crystal, symmetry, case, functional, remark, average volume per atom [Å^3/atom], observed
Rb2Na4Ag2S3O, "Pm, No. 6", -, GGA-PBEsol, doubtful: it relaxed to a cell whose proportions differ from the given one's by over 8%, 26.6, -
GaMoO4F, "P4/nmm, No. 129", pressure: 8 GPa, SOGGA, -, 12.2, -
wurtzite beryllium telluride, -, +1.5% (11-20) biaxial strain, GFN1-xTB (tight binding), -, 21.9, -
β-barium hexafluorozirconate, -, +1.5% (001) biaxial strain, r²SCAN, -, 15.2, "unstrained BaZrF6 (Cmme): volume 15.02 Å³/atom (293 K, diffraction)"
TiSnPtS6, "R3, No. 146", -, r2SCAN+D3(BJ), -, 20.8, -
TiAg, "P-3m1, No. 164", superlattice period 4 + 4, LDA, -, 16.1, TiAg (P4/mmm): volume 17.17 Å³/atom (diffraction)
LiAgTeBr6, "R3, No. 146", -, r2SCAN+D3(BJ), -, 28.4, -
Sb2Te5, "C2/m, No. 12", -, rVV10, -, 37.0, -
AgScS2, "I-42d, No. 122", -, WC, -, 23.3, -
AgLu2AsSe2, "I-4m2, No. 119", -, GGA-PBEsol, -, 28.9, -
MgMnPt2, Pmmm, -, GGA-PBEsol, -, 14.7, -
In4P3Te, Pm-3m, -, SCAN, -, 22.9, -
ordered Mg0.25Zn0.75Se0.5Te0.5, "P3m1, No. 156", -1.2% (0001) biaxial strain, r²SCAN, -, 26.3, -
B7P4Sb3, R3m, -, r²SCAN, -, 14.4, -
F, R-3m, at 1 GPa, r2SCAN+D3(BJ), doubtful: two programs disagree under rVV10, 13.0, -
TaCuGe2, "P4/nmm, No. 129", -, GGA-PBEsol, -, 14.8, -
Ca3Hf3Sb2P4, "P-1, No. 2", -, HSE, -, 23.2, -
moganite (SiO2), C2/c, +0.5% biaxial strain in the (010) plane, SCAN+rVV10, -, 12.3, "unstrained SiO2 (C2/c): volume 12.67 Å³/atom (298 K, diffraction)"
K2AcScSe4, P2/m, -, MACE-MPA-0 (machine-learned potential), -, 31.1, -
C54 titanium disilicide, "Fddd, No. 70", -, PET-OMat-S (machine-learned potential), -, 14.1, volume 14.14 Å³/atom (diffraction)
Zr3Mo3N4, R32, -, GGA-PBEsol, -, 12.4, -
LiZnNO4, "I-4, No. 82", -, r²SCAN, -, 10.4, -
TiPtAuZn, "I-4m2, No. 119", -, MACE-MPA-0 (machine-learned potential), doubtful: it relaxed to a cell whose proportions differ from the given one's by over 8%, 15.9, -
GaAl2PAs2, "Imm2, No. 44", -, GGA-PBEsol, -, 21.9, -
In5GaP4Sb2, "P3m1, No. 156", -, GGA-PBEsol, -, 27.4, -
TiV4Mo3, P4/mmm, -, SCAN, -, 14.4, -
ordered ZrPtSe3.5Te0.5, "P3m1, No. 156", -, LDA, -, 22.3, -
YHfB4, P6/mmm, -, HSE12, -, 10.8, -
Sn2GeSe2S, "Cm, No. 8", -, r²SCAN, doubtful: it relaxed to a cell whose proportions differ from the given one's by over 8%, 26.2, -
LuMg5Pd3Zn3, "Imm2, No. 44", -, HISS, -, 17.6, -
strontium thioaluminate, "I422, No. 97", +1.6% (110) biaxial strain, PBEsol+D3(BJ), -, 22.3, -
Pb3Bi2Te6, "R-3m, No. 166", -, GFN1-xTB (tight binding), -, 30.3, -